Calculated properties

* Bi2Se3 (Pnma, no. 62): PBEsol lattice constant a 11.72 Å, lattice constant b 4.106 Å, lattice constant c 11.40 Å, density 7.931 g/cm³, mean distance to the nearest neighbour 2.797 Å, mean distance from Se to its 3 nearest neighbours 2.907 Å [experimental value: a = 11.83, b = 4.09, c = 11.62 Å (diffraction, on the paper's own axes); Bi2Se3 (R-3m): density = 7.51 g/cm³ (298 K)]
* TiTaAl4 (Amm2, no. 38): PET-OMAD-S (machine-learned potential) volume 16 Å³ per atom
* IrSbS (Pmn2_1, no. 31), (1 0 0) surface plane, 9.6 Å thick film: LDA surface energy 1.7 J/m²
* NbVO5 (Pmn2_1, no. 31), (1 0 0) surface plane, 7.4 Å thick film: PBE electron affinity 4.9 eV
* GeSiO4 (P21/c), (001) surface, 9.4 Å film: HSE06@PBE theoretical smallest direct gap 4.434 eV
* HfSnSi2O8 (Cm, no. 8): LDA (remark: doubtful: it includes the strain energy of another functional's geometry) energy of formation -2.9 eV per atom
* Zr3TiO8 (I-42m, no. 121), neutral zirconium vacancy defect (8-fold site), 24-site supercell: HSE06 theoretical widest gap near the Fermi level 2.734 eV, theoretical gap between filled and empty levels 0.000 eV, net spin moment of the cell 4 μB, largest spin moment on one atom 0.578 μB
* hexagonal LiO, (11-20) surface plane, 7.9 Å thick film: HSE06@PBE ionization potential 5.9 eV
* Ga4Te2SeS (P3m1, no. 156), phosphorus on the sulfur site, sublattice concentration 1/4: PBE+D3(BJ) substitution energy 1.3 eV
* RhPt (P4/mmm, no. 123), (1 1 0) surface plane, 7.7 Å thick film: revPBE density of states within about 0.2 eV of the Fermi level 1.635 states/eV per atom
* D03 TaW3, (1 1 0) surface plane, 6.7 Å thick film: PBE theoretical band gap 0.0 eV
* Zn2SSe (R3m), Mg substituting for Zn (next to 3 S and 1 Se), 1 in 14: HSE06@PBE theoretical widest gap near the Fermi level 2.617 eV, theoretical gap between filled and empty levels 2.617 eV
* wurtzite InN (P6_3mc, no. 186), (10-10) surface plane, 9.2 Å thick film: r²SCAN surface energy 1.4 J/m²
* InGaAl2N4 (Cm, no. 8), (0 1 0) surface plane, 4.8 Å thick film: r²SCAN surface energy 2.0 J/m²
* NiCu5 (C2/m, no. 12), (1 0 0) surface plane, 18.4 Å thick film: RPBE work function 4.6 eV
* Cu2NiO4 (Imma): CHGNet 0.3.0 (machine-learned potential) (remark: doubtful: it relaxed to a cell whose proportions differ from the given one's by over 8%) highest zone-centre vibration of the computed cell 464.6 cm⁻¹, energy of mixing from Ni3O4 and Cu3O4 in the Fd-3m structure -15.59 meV/atom